Computed values

When a freestanding sheet of CoBr2 (+2.4% uniaxial strain along the shortest lattice vector) is calculated with GGA-PBEsol, the density of states within about 0.2 eV of the Fermi level is 1.547 states/eV per atom, the spin polarisation near the Fermi level is -90.55 %, the largest spin moment on one atom is 2.365 μB, the energy relative to the unstrained cell is 0.877 meV/atom and the uniaxial stress, positive in tension is 0.590 N/m. When HfAl2CaO6 in R32 is calculated with r²SCAN, the computed smallest direct gap is 4.533 eV. When TaW3C2 in P63/mmc is calculated with GGA-PBEsol, the volume is 13 Å³ per atom. We ran PET-MAD-S 1.6 (machine-learned potential) on WTa3C4 in R-3m and found that its shear modulus (Hill average) is 146.9 GPa, its Young's modulus (Hill average) is 374.8 GPa, its elastic constant C11 is 464.5 GPa, its elastic constant C12 is 160.1 GPa, its elastic constant C13 is 211.4 GPa and its elastic constant C33 is 407.4 GPa. When Cr2Tl in I4/mmm (+1% uniaxial strain along [001]) is calculated with r²SCAN (remark: without LO-TO splitting), the top optical phonon is 341 cm⁻¹. We ran r²SCAN on CoSBr in Pmmn (remark: doubtful: it includes the strain energy of another functional's geometry) and found that its energy of formation is -0.6 eV per atom. We ran PET-OMAD-S (machine-learned potential) on NiIrGe2 in Pmn21 (+3% isotropic strain within the (001) plane) and found that its volume is 15 Å³ per atom. We ran r²SCAN on face-centered cubic Cd and found that its volume is 22 Å³ per atom. As measured, Cd (P63/mmc) has a volume of 21.59 Å³/atom (diffraction).